Computed values

Formula  Space group  Case  experiment  Theory  Remark  Result
1T-SnSe2  -  +2% uniaxial strain along [0001]  unstrained SnSe2 (CdI2 type, P-3m1): smallest direct gap 1.97 eV (single crystal, 77 K, allowed direct transitions, optical absorption edge)  DFT (LDA)  -  calculated lowest direct bandgap 1.026 eV
Au1 Cu1 Ga2 S4  #82  -  -  PET-MAD-S 1.6 (machine-learned potential)  -  E_f -0.59 eV/atom
ScCuS2  P-421m  -  -  DFT-r2SCAN  -  a-axis lattice constant 5.994 Å; c lattice constant 3.943 Å; theoretical density 4.047 g/cm³; average distance from each atom to its closest neighbor 2.422 Å
chalcopyrite CdGeP2  -  -  volume 22.15 Å³/atom (diffraction)  PET-MAD-S 1.6 (machine-learned potential)  -  volume per atom 22.5 Å^3/atom
Ru2 Sn1 Zr1  #225  +1% biaxial strain in the (001) plane  -  rev-vdW-DF2  -  calculated band-gap energy 0.00 eV
beta-WSi2  -  -  WSi2 (I4/mmm): formation enthalpy -94.1 kJ/mol (298 K)  SG4  -  E_f -0.46 eV/atom
rock salt MgO  -  +3.6% biaxial strain in the (110) plane, other dimensions held  unstrained MgO (magnesia, Fm-3m): band gap 7.8 eV  DD-r²SCANH  -  calculated band-gap energy 7.52 eV
Sc3Te2S2  C2/m  -  -  DFT-PBEsol  -  volume per atom 22.7 Å^3/atom
Ag1 Al1 Se1 Te1  #6  -  -  DFT-r2SCAN  -  density of states within about 0.4 eV of the Fermi energy 0.057 states/eV per atom; highest Gamma-point phonon wavenumber of the calculated cell 406.4 cm-1; formation energy referenced to the Pmn21 phases of AgAlTe2 and AgAlSe2 17.01 meV/atom
Ga1 Li1 Sr1 Zn2  #44  -  -  PET-MAD-S 1.6 (machine-learned potential)  -  volume per atom 21.1 Å^3/atom
C3 Hf1 Nb1 Ta1  #44  -0.5% uniaxial strain along [100]  -  SevenNet-0 (machine-learned potential)  without LO-TO splitting  ω_max(Γ) 570 cm-1
Cu1 Ga1 Rh1 Ti1  #216  +1.2% biaxial strain in the (111) plane  -  DFT-HSE06  without LO-TO splitting  ω_max(Γ) 242 cm-1
Ga3 In1 Sb4  #156  -  -  PET-MAD-S 1.6 (machine-learned potential)  -  K_0 46 GPa
As2 Ga1 In1  #31  -  -  DFT-PBEsol  without LO-TO splitting  ω_max(Γ) 250 cm-1
Br3 Cl1 V1  #31  at 3 GPa  -  rVV10  -  minimum optical phonon frequency ω_min at the Γ point (imaginary modes negative) 39.49 cm-1
Ba2 Bi1 Nb1 O6  #12  -  -  DFT-r2SCAN  -  a-axis lattice constant 10.46 Å; b lattice parameter 6.044 Å; c lattice constant 6.111 Å; theoretical density 7.082 g/cm³; average distance from each atom to its closest neighbor 2.173 Å; interaxial angle β in the conventional cell 125.3 deg